DFT results

At the HSE06+D3(BJ) level, TaSe<sub>2</sub> (R-3m, No. 166) (-1.5% uniaxial strain along [11-20]) shows a density of states within about 0.2 eV of the Fermi level of 0.402 states/eV per atom, a mean Fermi velocity of 6.725 10⁵ m/s, an energy relative to the unstrained cell of 2.088 meV/atom and a uniaxial stress, positive in tension of -2.203 GPa. According to DFT (PBEsol), CoGe (Pnma, No. 62) (-2% biaxial strain in the (010) plane) has a density of states within about 0.2 eV of the Fermi level of 0.839 states/eV per atom, an energy relative to the unstrained cell of 4.666 meV/atom and a mean in-plane stress, positive in tension of -2.231 GPa. According to LAK, Sn2MoSiO6 (R3) has a density of states within about 0.2 eV of the Fermi level of 0.368 states/eV per atom, a spin polarisation near the Fermi level of 100 % and a largest spin moment on one atom of 1.732 μB. According to WC, AlW<sub>2</sub>Nb<sub>3</sub> (P4/mmm, No. 123) has a density of states within about 0.2 eV of the Fermi level of 0.595 states/eV per atom. At the DFT (PBEsol) level, PdMoTi<sub>2</sub> (P4/mmm, No. 123) shows a density of states within about 0.2 eV of the Fermi level of 0.685 states/eV per atom, a mean Fermi velocity of 3.264 10⁵ m/s, a shear modulus (Hill average) of 56.51 GPa, a Young's modulus (Hill average) of 153.5 GPa, an elastic constant C11 of 282.7 GPa and an elastic constant C12 of 143.9 GPa. At the SOGGA level, YLa<sub>2</sub>Mg (P4mm, No. 99) (-1.6% biaxial strain in the (001) plane) shows a density of states within about 0.2 eV of the Fermi level of 1.232 states/eV per atom, a mean Fermi velocity of 2.857 10⁵ m/s, an energy relative to the unstrained cell of 1.195 meV/atom and a mean in-plane stress, positive in tension of -0.456 GPa. According to HSE12s, MoRu3Si2 (P4/mmm) has a density of states within about 0.2 eV of the Fermi level of 0.273 states/eV per atom. At the DFT-LDA level, ZnCuTiMg (F-43m, No. 216) (+3% biaxial strain in the (110) plane) shows a density of states within about 0.2 eV of the Fermi level of 0.528 states/eV per atom, a mean Fermi velocity of 4.146 10⁵ m/s, an energy relative to the unstrained cell of 17.57 meV/atom and a mean in-plane stress, positive in tension of 5.972 GPa. According to DFT-LDA, Au4SnSb (C2/m) has a density of states within about 0.2 eV of the Fermi level of 0.417 states/eV per atom. At the DFT (PBEsol) level, MoTa (C2/m, No. 12) shows a density of states within about 0.2 eV of the Fermi level of 0.635 states/eV per atom, a Drude plasma energy (mean over directions) of 6.663 eV and a resistivity times mean free path, ρλ (mean over directions) of 7.888 10⁻¹⁶ Ω m². According to DFT (PBEsol), Ba2AuTlO4 (P4/mmm) (on the lattice of Ba2AuInO4) has a density of states within about 0.2 eV of the Fermi level of 0.036 states/eV per atom. According to r2SCAN-L, Ge<sub>2</sub>S<sub>3</sub>Te (P3m1, No. 156) (on the lattice of Hf2S3Te) has a density of states within about 0.2 eV of the Fermi level of 0.333 states/eV per atom. According to SCAN+rVV10, WPt2 (Immm) (-0.75% uniaxial strain along [100]) has a density of states within about 0.2 eV of the Fermi level of 0.485 states/eV per atom, a mean Fermi velocity of 6.453 10⁵ m/s, an energy relative to the unstrained cell of 1.255 meV/atom and a uniaxial stress, positive in tension of -3.605 GPa. At the vdW-DF-cx level, MgAgZn2 (P4/mmm) (on the lattice of MgPdZn2) shows a density of states within about 0.2 eV of the Fermi level of 0.277 states/eV per atom and a mean Fermi velocity of 11.87 10⁵ m/s. According to vdW-DF-cx, Sc<sub>2</sub>SbBi (P6<sub>3</sub>/mmc, No. 194) (at 1.5 GPa) has a density of states within about 0.2 eV of the Fermi level of 0.226 states/eV per atom. Experimentally, ZrN (Fm-3m) has a plasma energy of 7.66 eV (film, 295 K, Drude-Lorentz fit to published optical spectra). At the DFT (PBEsol) level, rock-salt ZrN (-0.8% biaxial strain in the (110) plane) shows a density of states within about 0.2 eV of the Fermi level of 0.321 states/eV per atom, a mean Fermi velocity of 10.38 10⁵ m/s, a Drude plasma energy (mean over directions) of 8.955 eV, a resistivity times mean free path, ρλ (mean over directions) of 6.561 10⁻¹⁶ Ω m², an energy relative to the unstrained cell of 2.259 meV/atom and a mean in-plane stress, positive in tension of -4.046 GPa. According to HISS, AgLaTe (P4/nmm, No. 129) (+1.5% uniaxial strain along [100]) has a density of states within about 0.2 eV of the Fermi level of 0.213 states/eV per atom, an energy relative to the unstrained cell of 0.921 meV/atom and a uniaxial stress, positive in tension of 0.653 GPa. According to hybrid DFT (HSE06), SnN (P-62m, No. 189) has a density of states within about 0.2 eV of the Fermi level of 0.119 states/eV per atom. According to WC, CuNbTiHf (P4mm, No. 99) has a density of states within about 0.2 eV of the Fermi level of 1.129 states/eV per atom and a mean Fermi velocity of 3.307 10⁵ m/s. According to TM, hexagonal WC (P-6m2) has a density of states within about 0.2 eV of the Fermi level of 0.137 states/eV per atom. According to DFT-LDA, BaCrF6 (R-3m) (+1% biaxial strain in the (0001) plane) has a density of states within about 0.2 eV of the Fermi level of 0.929 states/eV per atom, a spin polarisation near the Fermi level of 100 % and a largest spin moment on one atom of 1.857 μB. At the rSCAN level, Nb2MoZn (P4/mmm) shows a density of states within about 0.2 eV of the Fermi level of 0.473 states/eV per atom. At the hybrid DFT (HSE06) level, GaSc<sub>4</sub>PS<sub>2</sub> (P2/m, No. 10) shows a density of states within about 0.2 eV of the Fermi level of 0.192 states/eV per atom. At the DFT-LDA level, SnNi<sub>2</sub>In (P4/mmm, No. 123) shows a density of states within about 0.2 eV of the Fermi level of 0.315 states/eV per atom and a mean Fermi velocity of 7.566 10⁵ m/s.